Q: What does DFT (PBEsol) give for a (110)-oriented zinc-blende SiGe surface (21.5 Å film, hydrogen-capped)?
A: The electron affinity χ is 3.7 eV.

Task: estimate the DFT (PBEsol) result for TiTaRuCo (P4mm).
Answer: DOS within ~0.4 eV of EF 0.902 states/eV per atom, spin polarisation of the electronic states near the Fermi level 2.80 %, GH 73.36 GPa, Hill-averaged Young's modulus 197.6 GPa, c11 314.9 GPa and c12 154.3 GPa

Q: What does PBE+D4 give for a (110)-oriented cubic AlAs surface (16.2 Å film)?
A: The electron affinity χ is 4.3 eV.
Experiment gives AlAs (F-43m) an electron affinity of 3.5 eV (approximate value).

Task: estimate the DFT (r2SCAN) result for neutral antisite Si on the C sublattice (Si_C) (site 5 of 5) in TaSi₄C₅ (R3m, #160) (40-atom cell).
Answer: DOS within ~0.4 eV of EF 0.208 states/eV per atom

Task: estimate the DFT (PBE) result for a sheet of SnTiSSe₃ (Pm, #6) (1 layer).
Answer: WF 5.7 eV

Task: estimate the DFT (PBEsol) result for the (010) face of HfTa₂Nb₂C₅ (hafnium tantalum niobium carbide) (Cm, #8) (8.9 Å film).
Answer: specific surface energy 1.8 J/m^2

Q: What does DFT (PBEsol) give for a (001)-oriented rock-salt PbTe surface (Fm3̄m, #225) (6.4 Å film)?
A: The average nearest-neighbour interatomic distance is 2.986 Å, the extent of the slab's atomic coordinates along the surface normal is 3.294 Å and the minimum nearest-neighbour distance is 2.986 Å.

Q: What does DFT (r2SCAN) give for cubic Sr2NiWO6 (Fm-3m)?
A: The highest phonon frequency at q = 0 for the cell used in the calculation is 864.7 cm^-1 and the largest local magnetic moment (spin contribution) is 1.688 μ_B.
When Sr2NiWO6 (tetragonal B-site ordered double perovskite, I4/m) is measured, the ordered moment is 1.9 μB (for Ni, 1.5 K, neutron powder diffraction).